{"formula": "SnS2", "sg": "R-3m, rhombohedral", "lab value": "SnS2 (P-3m1): smallest direct gap = 2.88 eV (optical measurement)", "xc": "BEEF-vdW", "theoretical smallest direct gap [eV]": 1.747}
{"formula": "Na2HgSnS2Te2", "sg": "Fmm2, orthorhombic", "xc": "DFT-LDA", "remark": "doubtful: it includes the strain energy of another functional's geometry", "formation energy per atom [eV per atom]": -0.52}
{"formula": "Li2TiF6", "sg": "P42/mnm, tetragonal", "case": "(100) biaxial strain, ε∥ = +2.4%, ε⊥ = 0", "xc": "PET-MAD-S 1.6 (machine-learned potential)", "strain energy [meV/atom]": 4.534, "average in-plane stress (σxx + σyy)/2 (tensile > 0) [GPa]": 2.705}
{"formula": "CdHgZn2S3Se", "sg": "Cm, monoclinic", "xc": "HSE06 hybrid DFT", "electron effective mass [m_0]": 0.14}
{"formula": "YTiNbIr2", "sg": "I-4m2", "xc": "PET-OMAD-S (machine-learned potential)", "Hill-averaged shear modulus GH [GPa]": 44.70, "Young's modulus E in the Hill approximation [GPa]": 122.6, "elastic tensor component C11 [GPa]": 212.9, "elastic tensor component C12 [GPa]": 137.2, "elastic tensor component C13 [GPa]": 119.6, "elastic tensor component C33 [GPa]": 250.1}
{"formula": "MgSc5Ni3Au3", "sg": "Imm2, orthorhombic", "case": "with the lattice vectors of MgSc5Cu3Ni3", "xc": "r2SCAN meta-GGA", "DOS within ~0.4 eV of EF [states/eV per atom]": 0.571}
{"formula": "Y4AuAsSe2", "sg": "P2/m, monoclinic", "case": "+1.6% uniaxial strain parallel to [010]", "xc": "DFT-LDA", "DOS within ~0.2 eV of EF [states/eV per atom]": 0.576}
{"formula": "Zr2NbMo3", "sg": "R-3m", "xc": "HSE06 hybrid DFT", "V/N [Å3/atom]": 18.5}
{"formula": "H4MnO2Cl2", "sg": "C2/m, monoclinic", "case": "+3% uniaxial strain parallel to [001]", "xc": "mBJ", "remark": "not the ground state", "theoretical VBM–CBM gap [eV]": 3.82}
{"formula": "TiMo2Si3C6", "sg": "P3m1, trigonal", "xc": "PET-OMat-S (machine-learned potential)", "lowest zone-centre optic mode frequency (negative when imaginary) [cm-1]": 53.43}
{"formula": "RhCo3Ag3Pt", "sg": "P-4m2, tetragonal", "xc": "MACE-MPA-0 (machine-learned potential)", "Hill-averaged shear modulus GH [GPa]": 40.46, "Young's modulus E in the Hill approximation [GPa]": 111.1, "elastic tensor component C11 [GPa]": 163.7, "elastic tensor component C12 [GPa]": 143.7, "elastic tensor component C13 [GPa]": 124.2, "elastic tensor component C33 [GPa]": 196.4}
{"formula": "LiO2", "sg": "Fm-3m, cubic", "lab value": "volume = 8.59 Å³/atom (diffraction)", "xc": "DFT (PBEsol)", "V/N [Å3/atom]": 7.9}
{"formula": "Zr2AgNiCu2In2", "sg": "P-4m2, tetragonal", "xc": "HISS", "DOS within ~0.2 eV of EF [states/eV per atom]": 0.187}
{"formula": "HgBr2", "sg": "Cmc21, orthorhombic", "xc": "rev-vdW-DF2", "electron effective mass [m_0]": 0.38}
{"formula": "CClAs", "sg": "I4mm", "xc": "rVV10", "V/N [Å3/atom]": 31.6}
{"formula": "V2Ti2O7", "sg": "Fd-3m", "xc": "rSCAN", "magnetic moment [μ_B/atom]": 0.36}
{"formula": "SrTiF6", "sg": "R-3m", "xc": "DFT (PBEsol)", "Hill-averaged shear modulus GH [GPa]": 15.57, "Young's modulus E in the Hill approximation [GPa]": 43.14, "elastic tensor component C11 [GPa]": 85.90, "elastic tensor component C12 [GPa]": 64.66, "elastic tensor component C13 [GPa]": 36.29}
{"formula": "Sc5AgSeS7", "sg": "R3m, rhombohedral", "xc": "r2SCAN meta-GGA", "V/N [Å3/atom]": 22.5}
{"formula": "Zr2TiCo3Cu6", "sg": "Fmmm, orthorhombic", "case": "(001) biaxial strain, ε = +1.6%", "xc": "r2SCAN meta-GGA", "distance from Ti to its farthest first-shell neighbor [angstrom]": 2.726, "ε⊥ (normal to the (001) plane) [%]": -1.541}
{"formula": "Hf3Ta2WN6", "sg": "P3m1, trigonal", "case": "+3% uniaxial strain parallel to [11-20]", "xc": "rSCAN", "reflectance R at λ = 589 nm [%]": 40.70, "index of refraction at 589 nm": 2.876, "optical constant k at λ = 589 nm": 2.092, "index of refraction at 193 nm": 2.511, "optical constant k at λ = 193 nm": 1.580}
{"formula": "YPdAl5", "sg": "P4/mmm, tetragonal", "case": "+1% strain along [100], no Poisson relaxation", "xc": "r2SCAN+D3(BJ)-ATM", "theoretical VBM–CBM gap [eV]": 0.00}
{"formula": "Mn2NiZnC", "sg": "P4/mmm, tetragonal", "case": "↑↑↓ spin order", "xc": "AM05", "maximum local spin moment [Bohr magnetons]": 1.706, "ΔE vs. the calculation with initially parallel spins [meV per Mn atom]": 23.40}
{"formula": "TaPd8", "sg": "I4/mmm, tetragonal", "xc": "GFN1-xTB (tight binding)", "elastic tensor component C44 [GPa]": 58.99, "Poisson's ratio νH in the Hill approximation": 0.372, "speed of sound (longitudinal, polycrystalline) [km/s]": 4.241, "S-wave velocity of the polycrystalline material [km/s]": 1.914, "Debye characteristic temperature from elastic data [K]": 259.8}
{"formula": "LiOsP2O6", "sg": "R3m, rhombohedral", "xc": "r2SCAN meta-GGA", "remark": "doubtful", "orientationally averaged effective hole mass (harmonic average) [m_0]": 7.839}